## Rb2CaSn2Se4 (C2/m), (010) surface, 8.3 Å film
PET-OMat-S (machine-learned potential) results
specific surface energy: 0.22 J/m²

## tetragonal cobalt platinum oxide (CoPtO4) (I4_1md), point defect Al_Co, 1 in 4
HSE06 results
density of states within about 0.4 eV of the Fermi energy: 0.116 states/eV per atom
spin polarisation near the Fermi level: -93.54 %
net magnetic moment of the simulation cell (spin only): 4 μ_B
maximum atom-resolved spin moment: 0.357 μ_B

## tetragonal Ti-Ni-Ga compound Ti2Ni2Ga(101) surface (P4/mbm), 9.6 Å film
LDA results
remark: doubtful: it includes the strain energy of another functional's geometry
specific surface energy: 2.40 J/m²

## orthorhombic lanthanum scandium carbide (LaScC) (Pmmn), (010) surface plane, 9.2 Å film
r²SCAN+SOC results
electron work function: 2.67 eV

## La3RhAg2In3 (P31m), Sn substituting for In, 1 in 9
optB88-vdW results
density of states within about 0.4 eV of the Fermi energy: 0.866 states/eV per atom

## tetragonal barium metatitanate, point defect Sr_Ba, 1 in 8
rev-vdW-DF2 results
calculated largest energy gap near the Fermi level: 1.773 eV
calculated HOMO-LUMO gap: 1.773 eV
measured: undoped BaTiO3 (P4mm): band gap = 3.15 eV

## Ti2VSi6 (C222), (001) surface, 12.9 Å film
PBEsol results
density of states within about 0.2 eV of the Fermi energy: 0.560 states/eV per atom

## rhombohedral Mg-La-Pd compound MgLaPd2 (R-3m)
HISS results
calculated band gap E_g: 0.00 eV

## L12 Mn3Sb(111) surface, 4.3 Å film
r2SCAN results
mean nearest-neighbour (NN) spacing: 2.656 Å
vertical distance between the film's topmost and bottommost nuclei: 2.969 Å
shortest interatomic distance: 2.635 Å

## tetragonal strontium indium phosphide (SrInP) (P4/nmm), (100) surface plane, 10.7 Å film
PBEsol results
specific surface energy: 0.79 J/m²

## orthorhombic gadolinium scandium oxide
SevenNet-l3i5+D3(BJ) (machine-learned potential) results
isotropic shear modulus μ (Hill approximation): 75.36 GPa
aggregate Young's modulus Y (VRH): 196.1 GPa
polycrystalline Poisson's ratio ν (Hill average): 0.301
v_L (polycrystal): 6.314 km s⁻¹
transverse acoustic velocity v_T in polycrystalline form: 3.369 km s⁻¹
elastic-constant Debye temperature T_D: 482.6 K
measured: longitudinal speed of sound = 6.57 km/s (averaged as for a polycrystal, from the elastic constants), transverse speed of sound = 3.554 km/s

## hexagonal C2SV4Zn(11-20) surface (P-6m2), 6.0 Å film
r2SCAN results
electron work function: 4.08 eV

## monoclinic Ta-W-Mo compound Ta4W3Mo4 (C2/m), point defect V_W[0] (next to 4 Mo, 2 Ta and 2 W), 44-atom cell
r²SCAN+D3(BJ)-ATM results
density of states within about 0.4 eV of the Fermi energy: 0.606 states/eV per atom

## monoclinic ordered Mg0.6Hg0.4S0.2Te0.8 (Cm)
PBEsol results
V/N: 31.6 Å³/atom

## orthorhombic Y-Ir compound Y3Ir(010) surface (Pnma), 9.2 Å film
PET-OMat-S (machine-learned potential) results
specific surface energy: 0.72 J/m²

## tetragonal cobalt hafnium silicide (Co2HfSi2) (I4/mmm), point defect Fe_Co, 1 in 10
HSE06 results
density of states within about 0.4 eV of the Fermi energy: 0.283 states/eV per atom